Computed values

r²SCAN+rVV10 gives KAlF4 (potassium aluminum tetrafluoride) (P4/mbm, tetragonal) a volume per atom of 12.7 Å³ per atom. Experiment gives it a volume of 13.06 Å³/atom (diffraction). r2SCAN predicts that Hf2GaSi (Amm2, orthorhombic) has a volume per atom of 17.7 Å³ per atom. HSE06 gives RaZn2O3 (Immm, orthorhombic) a volume per atom of 13.8 Å³ per atom. r2SCAN predicts that PbLa2S4 (I-42d, tetragonal) has a volume per atom of 24.5 Å³ per atom. r²SCAN+rVV10 gives HgTeSe2 (P42/ncm, tetragonal) a volume per atom of 32.1 Å³ per atom. r²SCAN+U gives Bi2MgMnO6 (P21/c, monoclinic) a volume per atom of 11.8 Å³ per atom. r2SCAN predicts that Na2Sr3I8 (C2/m, monoclinic) has a volume per atom of 45.2 Å³ per atom. PBEsol gives Sc4ZnS2 (Cmcm, orthorhombic) a volume per atom of 18.9 Å³ per atom. r2SCAN gives SrAg2O2 (I41/amd, tetragonal) a volume per atom of 16.7 Å³ per atom. r2SCAN gives Rb3Li2Sn9 (Immm) a volume per atom of 30.5 Å³ per atom. r2SCAN gives BiPdTe (P213, cubic) a volume per atom of 25.3 Å³ per atom. r2SCAN gives Mo2Fe21C6 (Fm-3m) a volume per atom of 10.0 Å³ per atom. r²SCAN+rVV10 gives Ta5B6 (Cmmm) a volume per atom of 10.6 Å³ per atom. Measurements on it find a volume of 10.61 Å³/atom (diffraction). r²SCAN+rVV10 predicts that NiAs-type MgS (P63/mmc) has a volume per atom of 17.6 Å³ per atom. Experiment gives MgS (Fm-3m) a volume of 17.61 Å³/atom (diffraction). r2SCAN predicts that AgZn2GaS4 (I-42m, tetragonal) has a volume per atom of 20.5 Å³ per atom. rev-vdW-DF2 predicts that BiSbTe2S (R3m, rhombohedral) has a volume per atom of 30.9 Å³ per atom.